Computed values

ZrHI<sub>3</sub> [Ima2] by rev-vdW-DF2 -> volume 33.2 Å³ per atom
SnS [P-43m] by r2SCAN+rVV10 -> volume 25.5 Å³ per atom; vs experiment: SnS (Pnma): volume 24.19 Å³/atom (diffraction)